Simulation summary

crystal & space group & system & functional & remark & result & measured \\
\hline
RbScTe$_{2}$(11$\bar{2}$0) & P6$_{3}$/mmc & 10.6-Å-thick slab & DFT (r2SCAN) & - & ionization energy 4.27 eV & - \\
SrRh$_{4}$Si$_{3}$ & P4/mmm & neutral vacancy on the rhodium sublattice ($\mathrm{V_{Rh}}$), supercell size: 32 atoms, reference: pure elements & DFT (PBEsol) & - & formation energy 2.68 eV & - \\
GeSi$_{7}$C$_{7}$Sn & P3m1 & indium on the silicon site ($\mathrm{In_{Si}}$) (site 4 of 7), 1 of 21 replaced & DFT (PBEsol) & - & substitution energy 0.45 eV & - \\
Ba$_{3}$ZnNi$_{2}$O$_{6}$ & C2 & - & DFT (r2SCAN) & - & transverse speed of sound in a polycrystal 2.453 km/s; elastic Debye temperature 321.3 K & - \\
IrGe2 & C2/m & neutral Ge vacancy (site 2 of 3), 36-atom cell & DFT (r2SCAN) & - & mean outward shift of the defect site's first shell of neighbours 0.118 Å; largest shift of a host atom 0.262 Å & - \\
LiTaCoGa(110) & F$\bar{4}$3m & 8.3-Å-thick slab & r2SCAN+rVV10 & - & work function 3.44 eV & - \\
CaNiF$_{6}$ & R$\bar{3}$ & - & hybrid DFT (HSE06) & - & calculated widest gap near the Fermi level 4.564 eV; calculated gap between filled and empty levels 4.564 eV & - \\
Mg$_{5}$Rh$_{6}$Bi & C2/m & neutral magnesium-on-rhodium antisite ($\mathrm{Mg_{Rh}}$) (8-fold site), supercell size: 36 atoms, reference: pure elements & r2SCAN+D3(BJ) & - & formation energy 0.59 eV & - \\
Mg$_{2}$Sc$_{2}$MnS$_{6}$(110) & C2/m & 10.4-Å-thick slab & DFT (r2SCAN) & - & ionization energy 5.33 eV & - \\
C16 Al$_{2}$Cu & - & manganese on the copper site ($\mathrm{Mn_{Cu}}$), Mn doping level: 12.5% & hybrid DFT (HSE06) & - & density of states within about 0.4 eV of the Fermi level 0.298 states/eV per atom; spin polarisation near the Fermi level 2.34 %; net spin moment of the cell 3.58 μB; largest spin moment on one atom 3.743 μB & - \\
Na2TiNi2S4 & C2/m & - & SevenNet-0 (machine-learned potential) & without LO-TO splitting & highest zone-center phonon 305 cm⁻¹ & - \\
Ga$_{7}$AlN$_{5}$P$_{3}$ & Pm & arsenic on the nitrogen site ($\mathrm{As_{N}}$) (site 1 of 5), 1 of 10 replaced & N12 & - & calculated gap between filled and empty levels 0.000 eV & - \\
Mg$_{6}$Bi$_{2}$N & Fm$\bar{3}$m & - & LAK & doubtful & density of states within about 0.4 eV of the Fermi level 0.316 states/eV per atom & - \\
Sn$_{2}$Si$_{5}$C & Pm & - & DFT (r2SCAN) & - & density of states within about 0.4 eV of the Fermi level 0.198 states/eV per atom & - \\
Cd$_{2}$ZnS$_{2}$Se & Cm & neutral cadmium-on-zinc antisite ($\mathrm{Cd_{Zn}}$) (site 1 of 2), 24-atom simulation cell & B1WC & - & calculated widest gap near the Fermi level 1.776 eV; calculated gap between filled and empty levels 1.776 eV & - \\
In$_{2}$Ga$_{3}$AsSb$_{4}$(100) & Imm2 & 6.6-Å-thick slab & HSE03 & - & calculated band gap 0.34 eV & - \\
Hf3Nb2C3N2 & I4/mmm & (110) surface, 9.0 Å film & DFT-LDA & - & density of states within about 0.2 eV of the Fermi level 0.287 states/eV per atom & - \\
RbLiH$_{2}$Cl$_{4}$ & I222 & - & PET-MAD-S 1.6 (machine-learned potential) & - & volume 23.1 Å³ per atom & - \\
B-Nb$_{2}$O$_{5}$ & C2/c & lanthanum on the niobium site ($\mathrm{La_{Nb}}$), 1 of 8 replaced & hybrid DFT (HSE06) & - & calculated widest gap near the Fermi level 2.520 eV; calculated gap between filled and empty levels 2.520 eV; net spin moment of the cell 2 μB; largest spin moment on one atom 1.107 μB & undoped Nb2O5 (amorphous): band gap 3.4 eV \\
NaAlP$_{2}$Se$_{6}$ & - & neutral vacancy on the aluminum sublattice ($\mathrm{V_{Al}}$) in a sheet, 40-atom simulation cell & DFT (r2SCAN) & - & net spin moment of the cell 3 μB; largest spin moment on one atom 0.200 μB & - \\
Ta$_{2}$Si & I4/mcm & molybdenum on the silicon site ($\mathrm{Mo_{Si}}$), 1 of 8 replaced & DFT (r2SCAN) & - & density of states within about 0.4 eV of the Fermi level 0.661 states/eV per atom & - \\
ReSeTe & P-1 & - & HSE06+D3 & - & lattice constant a 6.761 Å; lattice constant b 7.048 Å; lattice constant c 6.950 Å; density 9.386 g/cm³; mean distance to the nearest neighbour 2.513 Å; mean spacing of the layers 6.732 Å & - \\
SrCaSn & Pnma & - & hybrid DFT (HSE06) & - & volume 35.3 Å³ per atom & volume 35.12 Å³/atom (diffraction) \\
Cd$_{2}$HgSeTe$_{2}$ & C2 & phosphorus on the tellurium site ($\mathrm{P_{Te}}$), 1 of 8 replaced & DFT-LDA & doubtful: it includes the strain energy of another functional's geometry & substitution energy 1.10 eV & - \\
Co$_{2}$AlSi$_{2}$ & P$\bar{3}$m1 & - & N12 & - & density of states within about 0.4 eV of the Fermi level 0.333 states/eV per atom & - \\
InSnTe & - & gallium on the tin site ($\mathrm{Ga_{Sn}}$) in a sheet, 1 of 8 replaced & DFT (r2SCAN) & doubtful: the moment doesn't fit the electron count, so bands are partly filled on this k-mesh & net spin moment of the cell 0.556 μB; largest spin moment on one atom 0.053 μB & - \\
HfZr3Si8 & Cm & - & DFT (PBEsol) & - & bulk modulus 136 GPa & - \\
Mg2Y3In & P4/mmm & (110) surface, 8.0 Å film & hybrid DFT (HSE06) & doubtful: it includes the strain energy of another functional's geometry & surface energy 1.03 J/m² & - \\
RbCaF3 & P4/mbm & (101) surface, 14.5 Å film & DFT (PBEsol) & - & ionization energy 7.56 eV & - \\
NbPdSi & P-62m & (10-10) surface, 3.7 Å film & DFT (r2SCAN) & - & surface energy 2.14 J/m² & - \\
Sr$_{3}$Pd$_{8}$Au & C2/m & neutral strontium-on-palladium antisite ($\mathrm{Sr_{Pd}}$) (7-fold site), supercell size: 36 atoms, reference: pure elements & r2SCAN+SOC & doubtful: it includes the strain energy of another functional's geometry & formation energy 0.77 eV & - \\
PtSn$_{2}$ & P2$_{1}$/c & - & DFT (r2SCAN) & - & lattice constant a 6.918 Å; lattice constant b 6.608 Å; lattice constant c 6.905 Å; density 10.28 g/cm³; mean distance to the nearest neighbour 2.670 Å; β of the conventional cell 117.8 ° & - \\